Computed values

[an optimally tuned hybrid with spin-orbit coupling] silver magnesium gallium sulfide (AgMg2GaS4) in Pmn21: calculated band gap = 4.24 eV
[HSE] lithium thallium tin telluride (Li2Tl2SnTe4) in P42/mcm: calculated band gap = 0.78 eV
[HSE] calcium manganese nitride (Ca6MnN5) in P63/mcm: calculated band gap = 2.37 eV
[DD-RSH-CAM] MgAl2O4 spinel in Fd-3m: calculated band gap = 9.32 eV
[HSE] defect chalcopyrite Hg2SnSe4 in I-4: calculated band gap = 1.09 eV
[r²SCAN] HfRhGa2 in I4mm: calculated band gap = 0.00 eV
[HSE06+D3] nitronium tetranitratoaurate in P21/c: calculated band gap = 3.83 eV
[HSE] ordered InAs0.5P0.5 in P-4m2: calculated band gap = 0.89 eV
[HSE] RuZn16Sn15Sb16As16 in P1: calculated band gap = 0.72 eV
[r2SCANh] calcium magnesium tantalum nitride (CaMg15Ta8N24) in P1: calculated band gap = 4.14 eV
[HSE] rubidium barium iodide (Rb2Ba3I8) in C2/m: calculated band gap = 4.97 eV
[HSE] Li2CdSiO4 in Pnma: calculated band gap = 4.61 eV
[DD-r2SCANH with spin-orbit coupling] Ag2BeSiSe4 in I-4: calculated band gap = 2.75 eV
[HSE] Cs4TlBr6 in P4/mnc: calculated band gap = 0.55 eV
[r²SCAN] Ti32N31 in Pm-3m, no spin: calculated band gap = 0.00 eV
[HSE] gadolinium uranium sulfide (Gd2US5) in Pnma: calculated band gap = 1.61 eV
[r²SCAN] tantalum vanadium germanide (Ta4VGe3) in I4/mcm: calculated band gap = 0.00 eV
[DD-RSH-CAM with spin-orbit coupling] pyrochlore Y2Hf2O7 in Fd-3m: calculated band gap = 5.98 eV
[QSGW] calcium tin oxide (Ca3Sn2O7) in Cmc21: calculated band gap = 6.34 eV
[GW (G0W0 from r2SCAN)] chalcopyrite MgSiP2 in I-42d: calculated band gap = 2.34 eV [measured: band gap = 2.34 eV (chalcopyrite, UV-vis-NIR transmittance)]
[HSE] CdGaAsS in R3m: calculated band gap = 1.36 eV
[HSE] CuGa5Se8 in C2: calculated band gap = 1.46 eV
[HSE] empressite (AgTe): calculated band gap = 0.84 eV [measured: band gap = 0.73 eV (orthorhombic)]
[r2SCAN+D4] WTeSe in C2/m: calculated band gap = 0.00 eV